Simulation summary

| Crystal | Symmetry | Case | Theory | Remark | Result | experimental value |
|---|---|---|---|---|---|---|
| Mo₂AlKO₈ | P3̄m1, No. 164 | neutral molybdenum vacancy defect, 36-atom cell, from the pure elements | vdW-DF-cx | doubtful: it includes the strain energy of another functional's geometry | energy of formation 12.05 eV | - |
| Mo₃S₅Se | Cm, No. 8 | - | PBE+D3(BJ) | - | V/N 17.6 Å^3/atom | - |
| AlNaGe | P4/nmm, No. 129 | - | DFT-PBE | doubtful: it includes the strain energy of another functional's geometry | ΔHf -0.20 eV per atom | - |
| Sn₂Ge₄Se₃Te₃ | Cm, No. 8 | (010)-oriented surface, 18.8 Å film | DFT-PBE | - | valence band maximum below the vacuum level 4.39 eV | - |
| GeSn₃O₈ | Immm, No. 71 | - | DFT-PBE | doubtful | average electronic part of the relative permittivity 4.857; mean long-wavelength refractive index 2.204 | - |
| NbTaTi₂Si₈ | Cm, No. 8 | - | DFT-r2SCAN | - | average DOS within approximately ±0.4 eV of the Fermi level 0.360 states/eV per atom | - |
| PdTiSi₂ | Pmn2₁, No. 31 | - | PET-MAD-S 1.6 (machine-learned potential) | - | V/N 14.3 Å^3/atom | - |
| epsilon-InSe | - | sheet, 1 layer | DFT (LDA) | - | conduction band minimum below the vacuum level 4.77 eV | InSe (layered, R3m): electron affinity 4.45 eV (few layers) |
| monoclinic HfO₂ | P2₁/c, No. 14 | neutral hydrogen interstitial, 24-atom cell, Hf-rich | PBE+rVV10L | doubtful: it includes the strain energy of another functional's geometry | energy of formation 2.57 eV | - |
| InAlScYN₄ | Pmm2, No. 25 | - | DFT (LDA) | - | directional harmonic mean hole mass ⟨1/mh*⟩⁻¹ 0.580 mₑ | - |
| Ni₅Pt | Pmmm, No. 47 | - | DFT-PBE | - | lattice parameter a 2.600 Å; b 3.536 Å; c lattice constant 7.702 Å; theoretical density 11.46 g/cm^3; avg. NN distance rNN 2.474 Å; shortest interatomic distance 2.443 Å | - |
| O3-NaTiO2 | R-3m | - | DFT-PBE | - | average DOS within approximately ±0.4 eV of the Fermi level 0.501 states/eV per atom | - |
| Mn₃MgTe₄ | P4̄m2, No. 115 | neutral magnesium vacancy defect, 32-atom cell, from the pure elements | DFT-PBEsol | - | energy of formation 3.13 eV | - |
| bcc Fe | - | (001)-oriented surface, 11.3 Å film | DFT-PBE | - | net magnetization 2.53 μB/atom | - |
| WC-type VN | P6̄m2, No. 187 | (112̄0)-oriented surface, 6.8 Å film | DFT (LDA) | - | average DOS within approximately ±0.2 eV of the Fermi level 0.650 states/eV per atom | - |
| ZnAgPt₂ | Pmmm, No. 47 | neutral platinum-on-zinc antisite defect, under +1% of biaxial strain in the (100) plane ({100} on the underlying tetragonal axes), 32-atom cell | DFT-r2SCAN | - | average DOS within approximately ±0.4 eV of the Fermi level 0.401 states/eV per atom | - |